Calculated properties

crystal, symmetry, measured, method, remark, computed energy band gap [eV]
SrNi2O5, C2/c, -, r2SCAN, -, 1.17
Ni3Be4, R-3, -, PBEsol, -, 0.00
delafossite copper tantalum nitride, -, "optical gap = 1.5 eV (powder, diffuse reflectance)", r2SCAN, -, 0.75
TaCuAl, Cmcm, -, r2SCAN, -, 0.00
FeGeF8, C2/m, -, r²SCAN+U, -, 1.68
Na9Sm6NbO16, P2/m, -, HSE06, 4f levels left out, 5.32
SrP2O4F4, C2/c, -, r2SCAN, -, 6.61
Pb2CuGe2O7, C2/c, -, r2SCAN, -, 1.57
KSbO2, C2/c, -, HSE06, -, 2.92
4H hexagonal perovskite BaCrO3, -, -, HSE06, -, 0.39
La3BiSe3, Pm-3m, -, HSE06, -, 0.85
BiCuOI2, P4/nmm, -, HSE06, -, 0.98